compound, symmetry, case, functional, remark, result, experimental value
C4H6N4O4, R-3, at 6 GPa, HSE06+D3(BJ), -, volume per atom 7.6 Å3/atom, "C4H6N4O4 (R-3) at ambient pressure: volume = 9.41 Å³/atom (293 K, diffraction)"
Hf2NbSe3Te3, P3m1, +1% biaxial strain in the (0001) plane, MS-PBEl, -, density of states within about 0.2 eV of the Fermi energy 0.431 states/eV per atom, -
ε-Fe, -, +2% [11̄00] uniaxial strain, DFT-r2SCAN, -, density of states within about 0.2 eV of the Fermi energy 1.156 states/eV per atom; average v_F 3.698 10⁵ m/s; E(ε) − E(0) 6.330 meV per atom; axial stress under uniaxial loading (tensile positive) 9.825 GPa, -
C₄S₆, P2₁/c, "-3% biaxial strain in (010), no Poisson relaxation", r2SCAN+D3(BJ), -, calculated smallest direct gap 1.724 eV, -
V₂ZnO, Cmcm, -, DFT-PBEsol, -, density of states within about 0.2 eV of the Fermi energy 0.576 states/eV per atom, -
CaTaNbFe₃, I4/mmm, cell parameters taken from CaTaNbRu₃, DFT-PBEsol, doubtful, total magnetic moment per atom 0.04 μ_B/atom, -
Sr₂Zr₃O₈, C2/m, -, GW (G₀W₀@PBEsol), -, calculated band gap 5.90 eV, -
Zr₂Mo₂CN₃, Imm2, +1% [010] uniaxial strain, DFT-r2SCAN, -, volume per atom 11.5 Å3/atom, -
rock-salt YSe, Fm3̄m, "uniaxial [001] strain of +1.6%, laterally clamped", DFT-PBEsol, -, calculated band gap 0.00 eV, "unstrained YSe (Fm-3m): band gap = 0 eV (a metal, no gap)"
PbBPO₅, P3₁21, under biaxial strain of -1.2% in the (101̄0) plane, PET-OMat-S (machine-learned potential), -, E(ε) − E(0) 2.100 meV per atom; mean biaxial stress (tension positive) -2.335 GPa, -
Li₄OBr₂, I4/mmm, "+2% biaxial strain in (110), no Poisson relaxation", DFT-HSE06, -, calculated smallest direct gap 5.991 eV, -
DyHgPb, F4̄3m, -, DFT-PBEsol, -, volume per atom 28.5 Å3/atom, -
Ta₂CrCo, P4/mmm, -, WC, -, density of states within about 0.2 eV of the Fermi energy 0.846 states/eV per atom; average v_F 2.963 10⁵ m/s, -
CaSnSb₂O₈, Cmmm, -, DFT-PBEsol, -, average electron effective mass 0.24 m0, -
CoNi5, P4/mmm, -, PET-OMat-S (machine-learned potential), -, formation enthalpy 0.00 eV per atom, -
dhcp Al, P63/mmc, -, EAM (force field), -, volume per atom 16.7 Å3/atom, Al (Fm-3m): volume = 16.41 Å³/atom (diffraction)